crystal & symmetry & system & theory & remark & result & experiment \\
\hline
CsLa₄Ni₉ZnGe₁₀ & Cc, #9 & - & r2SCAN meta-GGA & - & ρ 7.06 g/cc; decomposition energy (negative if stable) 39 meV/atom; cohesive energy Ec 4.52 eV atom⁻¹; N(EF) 0.60 per eV per atom & - \\
SrPdS₂ & I4₁/amd, #141 & - & HSE06 hybrid DFT & - & theoretical Eg (direct) 2.34 eV & - \\
Sr₂MgMoO₆ (strontium magnesium molybdate) & I4/m, #87 & (0 0 1)-oriented surface & r2SCAN meta-GGA & - & surface energy γ 1.25 J m-2 & - \\
Na₅Al₃₂Ge₄ & P4mm, #99 & - & r²SCAN+rVV10 & - & E_form -0.05 eV atom⁻¹ & - \\
(0001) Sc₂Ta₃Hg₂C₄ surface & R3̄m, #166 & - & r2SCAN meta-GGA & - & E_vac − EF 4.17 eV & - \\
IrGe & Pnma & - & r2SCAN meta-GGA & - & crystal elongation from the Wulff construction 1.13; flatness of the equilibrium crystal habit 1.12; Wulff area ratio A_{hkl}/A_total for the dominant form 36 %; mean surface energy of the equilibrium morphology 1.62 J m-2; energy of formation for a particle 5 nanometres in size -0.135 eV atom⁻¹; sphericity of the Wulff shape 0.93 & - \\
Ni2Ir & Cmcm & - & r2SCAN meta-GGA & - & net spin moment 0.85 μB/atom & - \\
MnMoTeO₆ & P2₁2₁2, #18 & neutral Mo vacancy, Mo-rich growth conditions & r²SCAN+U+rVV10 & - & formation enthalpy 7.84 eV & - \\
BiSbF₇ & P1, #1 & - & HSE06 hybrid DFT & - & volume 17.9 Å^3/atom & - \\
K₂BiPaO₆ & P23, #195 & neutral O vacancy, O-rich growth conditions & r2SCAN meta-GGA & - & formation enthalpy 1.83 eV & - \\
Ba₉Sb₂Te₆ & R3̄, #148 & - & r²SCAN+rVV10 & - & ρ 4.72 g/cc; decomposition energy (negative if stable) 86 meV/atom; cohesive energy Ec 4.20 eV atom⁻¹ & - \\
Y9Co8Al7 & Pm & neutral Y vacancy & r2SCAN meta-GGA & - & change in total supercell magnetisation on introducing a vacancy -0.76 Bohr magnetons & - \\
Ta₆Au₂C₃ & P3̄m1, #164 & - & r2SCAN meta-GGA & - & net spin moment 0.00 μB/atom & - \\
TiRh₃Al₂ & Cmme, #67 & - & r2SCAN meta-GGA & - & volume 13.8 Å^3/atom & - \\
KPb₅GaO₁₂ & C2/m, #12 & - & r²SCAN+rVV10 & - & modulus of rigidity 32 GPa; Young's modulus 83 GPa & - \\
(0001) CuGe₆Te₇ surface & R3, #146 & - & r²SCAN+rVV10 & - & surface energy γ 0.30 J m-2 & - \\
B-type samarium oxide & - & - & r2SCAN meta-GGA & - & E_form -3.72 eV atom⁻¹ & formation enthalpy -1815 kJ/mol (B-type (monoclinic), 298.15 K, combustion calorimetry) \\
GeO₂ (germanium dioxide) & Pbcn, #60 & - & r2SCAN meta-GGA & - & theoretical electronic band gap 2.79 eV & GeO2 (amorphous): optical gap 5.63 eV \\
CsAlO₂ (cesium aluminate) & Fd3̄m, #227 & - & r2SCAN meta-GGA & - & E_form -2.79 eV atom⁻¹ & - \\
Cs₂GeSb₂ & Ibam, #72 & - & r²SCAN+rVV10 & - & E_form -0.46 eV atom⁻¹ & - \\
Ba₄Mo₃O₁₀ & I4/mmm, #139 & - & r2SCAN meta-GGA & - & incompressibility 151 GPa & - \\
Li₃Cu₃MgTe₄ & R3m, #160 & - & r²SCAN+rVV10 & - & incompressibility 54 GPa & - \\
Mg₃AgB₄ & P6̄m2, #187 & - & r2SCAN meta-GGA & - & volume 11.8 Å^3/atom & - \\
(2 1 0) PtHgCd₂ surface & Fm3̄m, #225 & - & r²SCAN+rVV10 & - & E_vac − EF 4.31 eV & - \\
Si₂As₂H₇ & P1̄, #2 & - & DD-RSH-CAM with spin-orbit coupling & - & theoretical electronic band gap 4.98 eV & - \\
(0 0 1) Mn₂CrSbO₆ surface & P2₁, #4 & - & r²SCAN+U & - & surface energy γ 1.24 J m-2 & - \\
Rh₂GaAl & Fm3̄m, #225 & - & r2SCAN meta-GGA & - & net spin moment 0.00 μB/atom & - \\
Li₃ScI₆ & P31m, #157 & - & r2SCAN meta-GGA & - & net spin moment 0.00 μB/atom & - \\
PbWO₄ (lead tungstate) & P2₁3, #198 & - & HSE06 hybrid DFT & - & theoretical electronic band gap 5.79 eV & PbWO4 (scheelite, I41/a): band gap 3.9 eV \\
(101̄4) ScTiN₂ surface & R3̄m, #166 & - & r2SCAN meta-GGA & on (10−14), next to N and Sc & energy barrier for dissociating gaseous H₂ on the surface (r²SCAN) 0.6 eV; activation barrier Ea for H₂(ads) dissociation calculated with the r2SCAN functional 0.72 eV; r2SCAN saddle-point energy for H₂ dissociation 0.60 eV; H₂ dissociated-state energy with the fragments next to each other (r2SCAN meta-GGA) 0.55 eV & - \\
Sr₂Sc₂O₅ & Ima2, #46 & - & HSE06 hybrid DFT & - & E_form -3.30 eV atom⁻¹ & - \\
ZnTa2O6 & Pbcn & - & r2SCAN meta-GGA & - & volume 11.3 Å^3/atom & volume 11.32 Å³/atom (diffraction) \\